Simulation summary

Q: What does PET-MAD-S 1.6 (machine-learned potential) give for a sheet of TiSe2 (-3% biaxial strain in its plane)?
A: The ΔE vs. the undeformed cell is 17.09 meV/atom and the mean normal membrane stress (tension positive) is -2.580 N/m.

Task: estimate the LDA result for orthorhombic Cu6B2C3O3 (space group Pmm2).
Answer: volume per atom 10 Å³/atom

Q: What does PBE give for cubic Cr3PtN (space group Pm-3m) (FM state)?
A: The net spin moment is 0.3 μ_B/atom.

Task: estimate the PBEsol result for Zr3Mn8Si (space group P3m1) (-1.2% uniaxial strain along [0001]).
Answer: ⟨ε_⊥⟩ 0.410 %

Q: What does PBE give for tetragonal TaVSe5 (space group I4mm) (at a pressure of 1 GPa)?
A: The volumetric strain is -2.925 %.

Q: What does PBE give for Sr2CaZr2O7 (space group I4mm) (on the lattice of Sr2CaTi2O7)?
A: The directional harmonic mean hole mass ⟨1/m_h*⟩⁻¹ is 1.325 mₑ.

Q: What does B3LYP give for ZnSiN2 (space group P3m1)?
A: The calculated lowest direct bandgap is 2.477 eV.

Task: estimate the PBEsol result for monoclinic Pt2PdNiSi4 (space group Pm).
Answer: a-axis lattice constant 5.442 angstrom, unit-cell parameter b 3.508 angstrom, c 5.890 angstrom, calculated density 9.860 g/cm^3, mean nearest-neighbour distance 2.371 angstrom and conventional-cell β 90.23 degrees

Q: What does PBE give for trigonal Hf2InS3 (space group P-3m1)?
A: The electronic DOS in a window of about ±0.2 eV centered on the Fermi energy is 0.449 states/eV per atom.

Q: What does SCAN give for NiAs-type PtSn (space group P63/mmc)?
A: The electronic DOS in a window of about ±0.2 eV centered on the Fermi energy is 0.344 states/eV per atom and the mean Fermi velocity ⟨v_F⟩ is 10.24 10⁵ m/s.

Task: estimate the SCAN result for tetragonal TaSi2 (space group I4/mmm).
Answer: electronic DOS in a window of about ±0.2 eV centered on the Fermi energy 0.271 states/eV per atom

Q: What does MACE-MPA-0 (machine-learned potential) give for MgCo2O3 (space group P3m1)?
A: The modulus of rigidity (Hill average) is 48.46 GPa, the polycrystalline Young's modulus (Hill) is 130.3 GPa, the C11 is 217.4 GPa, the C12 is 123.1 GPa, the C13 is 100.1 GPa and the C33 is 188.3 GPa.

Task: estimate the LDA result for rhombohedral InGaO3 (space group R32).
Answer: formation energy from the elements -2.0 eV atom⁻¹

Q: What does MACE-MPA-0 (machine-learned potential) give for cubic MoHg6 (space group Fm-3m)?
A: The formation energy from the elements is 0.3 eV atom⁻¹.

Q: What does PBE+D3(BJ) give for VSnS3Se (space group P3m1) (-3.6% uniaxial strain along [1-100], other dimensions held)?
A: The net spin moment is 0.2 μ_B/atom.

Task: estimate the PW91 result for rock-salt ZnTe.
Answer: electronic DOS in a window of about ±0.2 eV centered on the Fermi energy 0.486 states/eV per atom and mean Fermi velocity ⟨v_F⟩ 6.629 10⁵ m/s

Q: What does HSE06@PBE give for orthorhombic Pb2ZrHfO6 (space group Pmm2)?
A: The calculated E_gap is 3.3 eV.

Q: What does r2SCAN give for tetragonal PdPb2 (space group I4/mcm)?
A: The volume per atom is 24 Å³/atom.
In the lab, it shows a volume of 22.95 Å³/atom (diffraction).

Task: estimate the PBEsol result for Pb3ZrNb2O9 (space group P4mm) (+1.6% uniaxial strain along [001]).
Answer: electronic DOS in a window of about ±0.4 eV centered on the Fermi energy 0.292 states/eV per atom, ΔE vs. the undeformed cell 2.215 meV/atom and uniaxial stress (tension positive) 3.182 GPa

Task: estimate the PBE result for rhombohedral MgZnSi2O6 (space group R3).
Answer: formation energy from the elements -2.4 eV atom⁻¹

Task: estimate the PBEsol result for tetragonal Sr6N2PSb (space group P4/mmm) (fixed Ca6N2PSb cell) (remark: without LO-TO splitting).
Answer: highest Γ-point phonon frequency 535 cm-1

Task: estimate the revPBE+SOC result for a sheet of TaS2 (+3% biaxial strain in its plane).
Answer: calculated E_gap 0.0 eV

Q: What does r2SCAN give for orthorhombic TaNbO5 (space group Pmc21) (uniaxial strain ε = -1.5% along [100])?
A: The directional harmonic mean hole mass ⟨1/m_h*⟩⁻¹ is 1.684 mₑ.

Q: What does PBEsol give for tetragonal MgZn4O5 (space group I-4) (under biaxial strain of -1% in the (001) plane)?
A: The perpendicular strain ε_⊥ along the (001) normal is 1.506 %.

Q: What does LDA give for 6H-ZnS (space group P63mc) (initially P63mc, polymorph 2) (remark: doubtful: it includes the strain energy of another functional's geometry)?
A: The energy relative to the P63mc (form 1) phase is -0.12 meV/atom.

Q: What does HSE06@PBE give for GeZr3O8 (space group Pmm2)?
A: The calculated lowest direct bandgap is 3.798 eV.

Q: What does PET-OMAD-S (machine-learned potential) give for tetragonal Ga2BC2 (space group I4/mmm)?
A: The lowest zone-centre optic mode frequency (negative when imaginary) is 102.9 cm-1.

Task: estimate the PBE+D3(BJ) result for WSSe (space group Pm) (-3.6% biaxial strain in the (001) plane).
Answer: longest S bond length in the first coordination shell 2.396 angstrom and perpendicular strain ε_⊥ along the (001) normal 1.360 %

Task: estimate the PBE+U result for orthorhombic SrFeGaO4 (space group Pnma).
Answer: a-axis lattice constant 9.541 angstrom, unit-cell parameter b 3.096 angstrom and c 11.00 angstrom

Q: What does SCAN give for trigonal YbCrMnBi2 (space group P3m1) (remark: 4f moments left out)?
A: The electronic DOS in a window of about ±0.2 eV centered on the Fermi energy is 0.423 states/eV per atom, the spin polarization ratio near the Fermi energy is -51.00 % and the maximum local spin moment is 4.188 μB.

Task: estimate the LDA result for a two-dimensional (2D) nanosheet of Pt3SSe5 (remark: doubtful).
Answer: ionisation energy 5.9 eV

Task: estimate the SevenNet-l3i5 (machine-learned potential) result for monoclinic Ni4AuAgSn4 (space group Pm).
Answer: lowest zone-centre optic mode frequency (negative when imaginary) 35.66 cm-1